Q: What does HSE06 give for triclinic W3Nb2MoRu3Ni3 (P-1, No. 2)?
A: The average volume per atom is 14.0 Å^3/atom.

Q: What does r²SCAN give for tetragonal AgCuHgSnS4 (I-4, No. 82)?
A: The average volume per atom is 22.9 Å^3/atom.

Task: estimate the PET-MAD-S 1.6 (machine-learned potential) result for zinc-blende magnesium selenide.
Answer: average volume per atom 26.4 Å^3/atom

In experiments on CuCrSe2 (R3m) at ambient pressure, the volume is 18.89 Å³/atom (diffraction).
Q: What does r2SCAN+rVV10 give for CuCrSe2 (R3m) (at 10 GPa)?
A: The average volume per atom is 17.1 Å^3/atom.

Measurements on PbO2 (P42/mnm) find a volume of 13.88 Å³/atom (diffraction).
Q: What does r²SCAN give for pyrite-type lead dioxide?
A: The average volume per atom is 12.9 Å^3/atom.

Q: What does PBEsol give for tetragonal rubidium orthovanadate (I-42m, No. 121)?
A: The average volume per atom is 22.3 Å^3/atom.

Task: estimate the BEEF-vdW result for PtTeSe (P2/m).
Answer: average volume per atom 25.0 Å^3/atom

Task: estimate the LDA result for WMn2Ga (Fm-3m).
Answer: average volume per atom 12.2 Å^3/atom

Task: estimate the r²SCAN result for tetragonal Li2AcBSe4 (I-42m, No. 121).
Answer: average volume per atom 21.9 Å^3/atom

Task: estimate the HSE03 result for Mn2FeSn (F-43m).
Answer: average volume per atom 17.0 Å^3/atom

Q: What does r2SCAN+D3(BJ) give for hexagonal MoTaSe4 (P-6m2, No. 187)?
A: The average volume per atom is 21.3 Å^3/atom.

Q: What does rVV10 give for monoclinic Sb4Se4BrCl3 (Cm, No. 8)?
A: The average volume per atom is 29.2 Å^3/atom.

Task: estimate the mBEEF result for rhombohedral Ta2CoNi3 (R-3m, No. 166).
Answer: average volume per atom 12.3 Å^3/atom

Task: estimate the LDA result for wurtsalt ZnZrN2 (P3m1, No. 156) (-1.5% equibiaxial strain in (0001)).
Answer: average volume per atom 11.6 Å^3/atom

Task: estimate the PBEsol result for Zr2N2Te (P63/mmc) (at 10 GPa).
Answer: average volume per atom 15.3 Å^3/atom

Task: estimate the r2SCAN+D3(BJ) result for monoclinic HfTiSe4 (P2/m, No. 10) (+2% equibiaxial strain in (100)).
Answer: average volume per atom 24.2 Å^3/atom

Q: What does r²SCAN give for Heusler MgNi2In?
A: The average volume per atom is 14.3 Å^3/atom.

Q: What does MACE-MPA-0 (machine-learned potential) give for Mg3Zn2O5 (C2/m) (+0.75% biaxial strain in the (010) plane)?
A: The average volume per atom is 10.0 Å^3/atom.

Q: What does vdW-DF give for Ag2Cu3Al2 (C2/m) (-2% uniaxial strain along [001])?
A: The average volume per atom is 15.3 Å^3/atom.

Task: estimate the r²SCAN result for Ti2CGe MAX phase (P63/mmc) (+1% biaxial strain in the (10-10) plane).
Answer: average volume per atom 13.5 Å^3/atom

Q: What does HISS give for trigonal CsRb3K2As2 (P3m1, No. 156)?
A: The average volume per atom is 41.7 Å^3/atom.

Q: What does vdW-DF3-opt2 give for rhombohedral La2Rh3Ge (R-3m, No. 166) (-1.5% equibiaxial strain in (0001))?
A: The average volume per atom is 18.5 Å^3/atom.

Q: What does r2SCAN+D3(BJ)-ATM give for Cu2CdSiS2Te2 (C2) (+2% uniaxial strain along [001])?
A: The average volume per atom is 23.0 Å^3/atom.

As measured, unstrained SiO2 (Cc) has a volume of 14.74 Å³/atom (diffraction).
Q: What does PBEsol give for monoclinic silica (Cc, No. 9) (+0.8% equibiaxial strain in (010))?
A: The average volume per atom is 15.6 Å^3/atom.

Task: estimate the PET-MAD-S 1.6 (machine-learned potential) result for orthorhombic Hg4S3Se (Pmm2, No. 25).
Answer: average volume per atom 27.0 Å^3/atom

Task: estimate the SevenNet-0 (machine-learned potential) result for RbCo2P2 (I4/mmm).
Answer: average volume per atom 19.2 Å^3/atom

Q: What does rVV10 give for hexagonal krypton (P6_3/mmc, No. 194) (P = 3 GPa)?
A: The average volume per atom is 33.1 Å^3/atom.

Q: What does PET-OMAD-S (machine-learned potential) give for tetragonal HfWGe2Si2 (P4mm, No. 99)?
A: The average volume per atom is 15.3 Å^3/atom.

Task: estimate the WC result for tetragonal TaPbP (P4/nmm, No. 129).
Answer: average volume per atom 19.9 Å^3/atom

Task: estimate the PET-OMat-S (machine-learned potential) result for tetragonal AgCuPbSiTe4 (I-4, No. 82).
Answer: average volume per atom 32.3 Å^3/atom

Task: estimate the r²SCAN result for BaO (P63/mmc).
Answer: average volume per atom 24.8 Å^3/atom

Measurements on unstrained ZrS (P4/nmm) find a volume of 19.88 Å³/atom (diffraction).
Task: estimate the GFN1-xTB (tight binding) result for WC-type ZrS (P-6m2) (-1% biaxial strain in the (10-10) plane).
Answer: average volume per atom 19.6 Å^3/atom